{"compound": "tetragonal Cu2Rh4Zr5Hf", "space_group": "I4mm", "system": "(110)-plane biaxial strain: +4.5%, cell clamped out of plane", "method": "hybrid DFT (HSE06)", "density of electronic states g(E) within roughly 0.4 eV on either side of the Fermi level [states/eV per atom]": 0.666, "strain-induced change in total energy [meV atom⁻¹]": 64.57, "average in-plane stress (tensile positive) [GPa]": 12.07}
{"compound": "tetragonal Ni2CdSi2", "space_group": "I4/mmm", "method": "DFT-PBEsol", "heat of formation [eV per atom]": -0.2}
{"compound": "monoclinic SnHfS2Se2", "space_group": "Cm", "system": "under uniaxial strain of -1.5% in the [001] direction", "method": "GAM", "density of electronic states g(E) within roughly 0.2 eV on either side of the Fermi level [states/eV per atom]": 0.101}
{"compound": "rhombohedral ordered In0.5Al0.5N", "space_group": "R-3m", "system": "under 12 GPa pressure", "experiment": "In0.5Al0.5N (alloy, wurtzite, P63mc): optical gap 2.56 eV (film, sputtered on sapphire, degenerate n-type 10^20-10^21 cm-3, Burstein-Moss shifted)", "method": "TASK", "computed electronic band gap [eV]": 3.5}
{"compound": "YScO4", "space_group": "Cm", "method": "HSE06+BSE", "lowest direct exciton binding energy [eV]": 1.071, "E_opt (first bright exciton) [eV]": 4.421, "n(589 nm) with excitonic effects": 2.119}
{"compound": "Sr2Fe2OSe2F2", "space_group": "I4/mmm", "system": "at 12 GPa", "method": "MACE-MPA-0 (machine-learned potential)", "lowest Γ-point phonon frequency excluding acoustic modes (imaginary reported as negative) [cm^-1]": 84.71}
{"compound": "V6CoPd", "space_group": "Pm-3", "method": "DFT (r2SCAN)", "intrinsic resistivity at 300 K [micro-ohm cm]": 111}
{"compound": "wurtzite ZnTe", "space_group": "P63mc", "system": "-1.2% biaxial strain parallel to (10-10)", "experiment": "ZnTe (P63mc): band gap 2.3 eV (nanostructure, micro-photoluminescence of single nanowires at room temperature)", "method": "DFT (r2SCAN)", "computed electronic band gap [eV]": 1.9}